When Ga3Al4As7 [No. 160] (ordered R3m structure with 43% unlike-atom pairs) is calculated with DFT-PBE, the cell volume per atom is 23.6 A^3/atom.
When ZrN (Fm-3m) is measured, the volume is 11.99 Å³/atom (diffraction). When zirconium(III) nitride [No. 194] is calculated with WC, the cell volume per atom is 11.9 A^3/atom.
When Nb3CN2 [No. 59] is calculated with DFT-PBEsol (remark: doubtful: it includes the strain energy of another functional's geometry), the E_f is -1.16 eV atom⁻¹.
When Hf3Ru3BiAsP [No. 174] (at 10 GPa) is calculated with DFT (LDA), the density of states N(E) averaged over approximately E_F ± 0.2 eV is 0.440 states/eV per atom.
We ran vdW-DF-C09 on Ag4CuPdIn2 [Pmm2] and found that its cell volume per atom is 17.0 A^3/atom.
When Hf3GeO8 [No. 123] is calculated with DFT-PBE, the cell volume per atom is 10.6 A^3/atom.
When BP (F-43m) is measured, the volume is 11.68 Å³/atom (diffraction). When boron monophosphide [No. 194] is calculated with DFT-PBEsol, the cell volume per atom is 10.1 A^3/atom.
Measurements on MnTe (Fm-3m) find a volume of 26.73 Å³/atom (diffraction). When manganese monotelluride [No. 194] is calculated with DFT-r2SCAN, the cell volume per atom is 24.5 A^3/atom.
When γ-copper monoiodide [No. 216] (starting from a monoclinic Pc cell) is calculated with PBE+D3(BJ), the energy difference ΔE with respect to the zincblende phase is 0.25 meV per atom.
When vanadium trifluoride oxide [No. 113] is calculated with PBE+D3(BJ), the energy difference ΔE with respect to the Pnc2 phase is -106.6 meV per atom.
We ran DFT-PBE on NbSiO4 [No. 65] and found that its density is 5.181 g/cm^3, its mean nearest-neighbor separation is 1.840 Å, its lattice constant a is 6.472 Å, its unit-cell parameter b is 6.579 Å, its unit-cell edge length c is 2.785 Å and its average nearest-neighbor distance at the 6-coordinate Nb site is 2.054 Å.
When diopside (calcium magnesium disilicate) [No. 15] (-2% equibiaxial strain in (001)) is calculated with DFT-r2SCAN, the average electron effective mass is 0.45 m0.
We ran DFT-PBEsol on a 2D sheet of AlIn4GaTe3Se3 (both in-plane lattice constants changed by -1.5%) (remark: doubtful) and found that its ionization energy is 5.53 eV.
When a 2D sheet of carbon (uniaxially strained in-plane by -1%, normal to a shortest lattice vector) is calculated with DFT-PBE (remark: doubtful: the k-mesh, or the interpolation on it, may be too coarse; without LO-TO splitting), the top zone-centre optical mode is 1613 cm⁻¹.
In the lab, WSSe (P3m1) shows an optical gap of 1.89 eV (film, 1 layer, 4 K, reflectance contrast and photoluminescence). When WSSe [P3m1] is calculated with DFT (LDA), the calculated bandgap is 0.76 eV.
When Pb3SSe2 [No. 12] is calculated with DFT (LDA), the cell volume per atom is 26.2 A^3/atom.